{"formula": "SrPbGe2O6", "sg": "P4/mmm", "case": "[001] axis strained uniaxially by +2.25%", "xc": "r2SCAN", "V/N [A^3/atom]": 11.3}
{"formula": "ordered GaSe0.25S0.75", "sg": "P3m1", "case": "(0001) plane strained biaxially by +1.5%", "xc": "PBE+D3(BJ)", "V/N [A^3/atom]": 22.9}
{"formula": "ZnTe", "sg": "F-43m", "xc": "r2SCAN+D3(BJ)", "V/N [A^3/atom]": 27.8, "experiment": "volume 28.22 Å³/atom (diffraction)"}
{"formula": "HfGeO4", "sg": "Cmmm", "case": "[010] axis strained uniaxially by +0.75%", "xc": "PBE", "V/N [A^3/atom]": 11.3, "experiment": "unstrained HfGeO4 (I41/a): volume 10.34 Å³/atom (diffraction)"}
{"formula": "ordered Hg0.5Zn0.5PtF6", "sg": "P-1", "xc": "PET-MAD-S 1.6 (machine-learned potential)", "V/N [A^3/atom]": 13.1}
{"formula": "ordered SnS0.5Se0.25Te0.25", "sg": "Pm", "case": "(001) plane strained biaxially by -0.5%", "xc": "rev-vdW-DF2", "V/N [A^3/atom]": 27.4}
{"formula": "TiO", "sg": "P-62m", "xc": "GFN1-xTB (tight binding)", "V/N [A^3/atom]": 10.1, "experiment": "TiO (Fm-3m): volume 9.11 Å³/atom (diffraction)"}
{"formula": "Cu2IrGa", "sg": "Fm-3m", "xc": "LDA", "V/N [A^3/atom]": 12.5}
{"formula": "ice VIII (H2O)", "case": "(001) plane strained biaxially by -0.5%", "xc": "CHGNet 0.3.0+D3(BJ) (machine-learned potential)", "V/N [A^3/atom]": 6.2, "experiment": "unstrained H2O (I41/amd): volume 6.20 Å³/atom (diffraction)"}
{"formula": "TaMo5N6", "sg": "C2/m", "case": "-2.4% uniaxial strain along [010]", "xc": "PBEsol", "V/N [A^3/atom]": 9.8}
{"formula": "Li2CuO2", "sg": "C2/c", "case": "[100] axis strained uniaxially by -1.5%", "xc": "SevenNet-0 (machine-learned potential)", "V/N [A^3/atom]": 10.7, "experiment": "unstrained Li2CuO2 (Immm): volume 9.85 Å³/atom (diffraction)"}
{"formula": "ordered Hf0.5Ti0.5Ge", "sg": "Pmn21", "xc": "PET-OMAD-S (machine-learned potential)", "V/N [A^3/atom]": 16.7}
{"formula": "Cs2AgCrCl6", "sg": "P-3m1", "case": "[11-20] axis strained uniaxially by -2%", "xc": "PET-OMat-S (machine-learned potential)", "V/N [A^3/atom]": 30.9}
{"formula": "rock-salt TiN", "sg": "Fm-3m", "xc": "rSCAN", "V/N [A^3/atom]": 9.5, "experiment": "volume 9.51 Å³/atom (diffraction)"}
{"formula": "ordered In0.5Ga0.5P0.5As0.5", "sg": "R3m", "case": "(0001) plane strained biaxially by -0.5%", "xc": "GFN1-xTB (tight binding)", "V/N [A^3/atom]": 24.3}
{"formula": "Cs3MnF7", "sg": "P4/mbm", "xc": "PBE+U", "V/N [A^3/atom]": 21.1, "experiment": "volume 19.84 Å³/atom (diffraction)"}
{"formula": "AlHf2VO8", "sg": "I-4", "case": "(001) plane strained biaxially by +2.4%", "xc": "PBE", "V/N [A^3/atom]": 10.8}
{"formula": "VNbO4", "sg": "P21", "xc": "PBEsol", "V/N [A^3/atom]": 10.8}
{"formula": "C", "sg": "Fd-3m", "xc": "PET-OMAD-S (machine-learned potential)", "V/N [A^3/atom]": 5.6, "experiment": "volume 5.67 Å³/atom (323 K, diffraction)"}
{"formula": "rock-salt HfC", "sg": "Fm-3m", "xc": "PW91", "V/N [A^3/atom]": 12.6}
{"formula": "Mn3Fe3Zr2N2", "sg": "P-4m2", "xc": "MACE-MPA-0 (machine-learned potential)", "V/N [A^3/atom]": 11.7}
{"formula": "CuAu-I-type GaSb0.5As0.5", "case": "(110) plane strained biaxially by -0.8%", "xc": "SCAN", "V/N [A^3/atom]": 25.5}
{"formula": "In2GaP3", "sg": "I-4m2", "case": "(001) plane strained biaxially by -1%", "xc": "r2SCAN", "V/N [A^3/atom]": 23.6}
{"formula": "Ca2FeAl2O6", "sg": "P1", "xc": "PBE+U", "V/N [A^3/atom]": 12.9}